{"formula": "Ga7P3As3Sb", "sg": "R3m", "case": "+2.4% uniaxial deformation along [0001]", "xc": "MACE-MPA-0 (machine-learned potential)", "remark": "without LO-TO splitting", "top optical phonon [cm⁻¹]": 343}
{"formula": "Zr3Zn", "sg": "Pm-3m", "xc": "PET-OMat-S (machine-learned potential)", "remark": "without LO-TO splitting", "top optical phonon [cm⁻¹]": 182}
{"formula": "Mg2Hg2Se3Te", "sg": "R3m", "case": "(11-20) in-plane biaxial strain of +1%", "xc": "r2SCAN", "remark": "without LO-TO splitting", "top optical phonon [cm⁻¹]": 308}
{"formula": "Cd7Se2Te5", "sg": "C2/m", "xc": "PBEsol", "remark": "without LO-TO splitting", "top optical phonon [cm⁻¹]": 135}
{"formula": "In3GaP2Sb2", "sg": "Cm", "case": "at 1 GPa", "xc": "PBEsol", "remark": "without LO-TO splitting", "top optical phonon [cm⁻¹]": 324}
{"formula": "CdSnZn2Te4", "sg": "I-4", "case": "-0.75% uniaxial deformation along [001]", "xc": "r2SCAN", "remark": "without LO-TO splitting", "top optical phonon [cm⁻¹]": 171}
{"formula": "SiO2", "sg": "I-4", "xc": "r²SCAN+D3(BJ)", "remark": "without LO-TO splitting", "top optical phonon [cm⁻¹]": 1186, "observed": "SiO2 (rutile (stishovite), P42/mnm): highest zone-centre phonon = 967 cm⁻¹ (Raman scattering)"}
{"formula": "CoZn", "sg": "Pm-3m", "xc": "optPBE-vdW", "remark": "without LO-TO splitting", "top optical phonon [cm⁻¹]": 248}
{"formula": "Li2SiSSe2", "sg": "Cmc2_1", "xc": "r2SCAN", "remark": "without LO-TO splitting", "top optical phonon [cm⁻¹]": 480}
{"formula": "CdHg3Te4", "sg": "I-42m", "xc": "Stillinger-Weber (force field)", "remark": "without LO-TO splitting", "top optical phonon [cm⁻¹]": 187}
{"formula": "CsKCaBrI3", "sg": "Imm2", "case": "in the CsRbCaBrI3 lattice", "xc": "HISS", "remark": "without LO-TO splitting", "top optical phonon [cm⁻¹]": 214}
{"formula": "LiAlTe2O8", "sg": "C2/m", "xc": "r2SCAN", "remark": "without LO-TO splitting", "top optical phonon [cm⁻¹]": 872}